DFT results

compound; space group; case; method; mean atomic volume [Å³/atom]; lab value
Al2Cu; #12; -; PET-MAD-S 1.6 (machine-learned potential); 14.2; Al2Cu (I4/mcm): volume = 14.96 Å³/atom (diffraction)
Na4Ag4Se2TeS; I4mm; +0.8% uniaxial strain along [100]; MACE-MPA-0 (machine-learned potential); 22.8; -
CoNi2WO6; R3; at 8 GPa; PBE; 10.0; -
CsO; Immm; +2% biaxial strain in the (100) plane; PBEsol; 26.0; unstrained CsO (Immm): volume = 26.11 Å³/atom (diffraction)
ordered Ga0.75Al0.25Te0.125Se0.875; #156; at 8 GPa; PET-OMat-S+D3(BJ) (machine-learned potential); 21.5; -
antifluorite dilithium sulfide; #225; -; WC; 15.2; volume = 15.62 Å³/atom (diffraction)
Tl2CO3 (dithallium carbonate); #12; +4.5% biaxial strain in the (010) plane; r²SCAN; 18.3; -
TiMo3S4Se4; #25; -; LDA; 18.4; -